[r2SCAN] orthorhombic scandium platinum silicide (Sc₃Pt₃Si₂) [Cmcm]: net magnetization = 0.0 μ_B/atom
[r2SCAN+U+rVV10] orthorhombic potassium manganese chloride (KMnCl₃) [Pnma]: ρ_calc = 2.74 g/cm³, energy relative to the most stable decomposition products = 7 meV/atom; vs expt.: KMnCl3 (tetragonal perovskite): density = 2.67 g/cm³ (flotation in toluene)
[r2SCAN+rVV10] orthorhombic intermetallic FeNi₂Bi [Pmna]: ΔE_f = -0.1 eV per atom
[r2SCAN+U] tetragonal potassium iron gallium oxide (K₄Fe₃GaO₈) [P4̄]: V/N = 16 Å^3/atom
[r2SCAN] orthorhombic intermetallic Mn₃Fe₄Pd [Fmmm], (133) slab: E_surf = 1.8 J/m2
[r2SCAN] Nb2Si2SbTe [P4mm]: shear modulus = 74 GPa, Young's modulus = 184 GPa
[r2SCAN] tetragonal manganese beryllium silicide (Mn₂BeSi₃) [P4mm]: V/N = 11 Å^3/atom
[r2SCAN+rVV10] monoclinic molybdenum sulfide (Mo₃S₇) [C2]: V/N = 20 Å^3/atom
[r2SCAN] orthorhombic LiNaB₄O₇ [Fdd2]: net magnetization = 0.0 μ_B/atom
[r2SCAN+rVV10] triclinic intermetallic Sc₂MnAlBi [P1]: ρ_calc = 5.85 g/cm³, energy relative to the most stable decomposition products = 81 meV/atom, cohesive energy = 4.15 eV per atom, DOS(E_F) = 0.50 per eV per atom
[r2SCAN+rVV10] wurtzite GaSb [P63mc]: ρ_calc = 5.60 g/cm³, cohesive energy = 3.11 eV per atom; vs expt.: GaSb (F-43m): density = 5.61 g/cm³ (300 K), cohesive energy = 134 kcal/mol
[r2SCAN] monoclinic barium zinc platinum telluride (BaZnPtTe₃) [P2/m]: net magnetization = 0.0 μ_B/atom
[r2SCAN+U] monoclinic TiFe₃O₅F₃ [Pm]: stabilisation energy of spiral magnetic order with respect to the lowest-energy collinear order = 1.4 meV per magnetic atom, spin-spiral rotation angle per unit length = 201 ° per nm, modulation period of the spiral spin structure = 18 Å, spin-spiral turn angle between the closest neighbors that turn, measured from collinear alignment = 61 degrees
[r2SCAN+rVV10] tetragonal intermetallic Ag₂Zn [I4/mmm], ISPIN = 1: ρ_calc = 9.86 g/cm³, cohesive energy = 2.70 eV per atom, DOS(E_F) = 0.238 per eV per atom
[r2SCAN] orthorhombic intermetallic Ti₂VGa [Cmcm]: V/N = 16 Å^3/atom
[r2SCAN] orthorhombic intermetallic Nb₅Pd [Cmmm], ISPIN = 1: ΔE_f = -0.1 eV per atom
[r2SCAN] VO [C2/m], (101) surface: E_surf = 1.4 J/m2
[r2SCAN] monoclinic InGeO [P2₁/m]: ρ_calc = 5.64 g/cm³, energy relative to the most stable decomposition products = 48 meV/atom, cohesive energy = 4.02 eV per atom
[r2SCAN] hexagonal titanium gallium nitride (Ti₂Ga₂N) [P6̄m2]: V/N = 14 Å^3/atom
[PBEsol] hexagonal Be₂La₂GeSi [P6₃mc], (101̄4) slab: E_surf = 1.2 J/m2
[r2SCAN+U] NiFeHTeO6 [P21]: energy change from FM to the most stable non-FM ordering = -48.6 meV per magnetic atom
[HSE06] hexagonal zirconium oxide (ZrO₂) [P6̄2m]: computed band gap E_g = 3.2 eV; vs expt.: ZrO2 (P21/c): band gap = 5.5 eV
[r2SCAN] orthorhombic lanthanum cobalt nitride (La₂CoN₃) [Immm]: net magnetization = 0.4 μ_B/atom
[HSE06] Ag2Se [P4/nmm]: computed minimum direct band gap = 2.63 eV, ρ_calc = 6.14 g/cm³, energy relative to the most stable decomposition products = -47 meV/atom; vs expt.: Ag2Se (P212121): band gap = 0.08 eV (293 K), density = 8 g/cm³
[r2SCAN] monoclinic lanthanum silver oxide (La₃AgO₅) [P2₁/m]: ΔE_f = -3.1 eV per atom
[r2SCAN] monoclinic barium yttrium magnesium carbide (BaY₂Mg₂C₃) [P2₁/m]: ρ_calc = 3.80 g/cm³, energy relative to the most stable decomposition products = 62 meV/atom, cohesive energy = 4.83 eV per atom, DOS(E_F) = 0.35 per eV per atom
[diffusion Monte Carlo on cohesion (with LDA's fixed nodes)] cristobalite-type BAsO₄: DMC atomization energy per atom = 5.29 eV per atom
[r2SCAN] orthorhombic hafnium zirconium osmium boride (HfZr₈Os₃B₁₂) [Pmm2]: computed band gap E_g = 0.0 eV
[r2SCAN+rVV10] tetragonal bismuth platinum aluminum selenide (BiPtAlSe₄) [I4/mcm]: ρ_calc = 7.16 g/cm³, energy relative to the most stable decomposition products = 137 meV/atom, cohesive energy = 3.83 eV per atom
[r2SCAN] β-Mg3As2 [P-3m1]: ΔE_f = -0.8 eV per atom; vs expt.: Mg3As2 (phase not stated): formation enthalpy = -88.8 kcal/mol (298 K)
[HSE06] Rb3TlAt4 [R-3m]: computed band gap E_g = 3.3 eV
[r2SCAN+DMFT at 600 K with a fixed double counting] Cr3Fe3Si2B [P-62m], double counting: fixed, bands: r2scan, kelvin: 600: percentage of magnetic-ion-derived states at the poorer edge of the DMFT gap E_g, reported as 0 if E_g is zero or set by a wide band = 0.00 %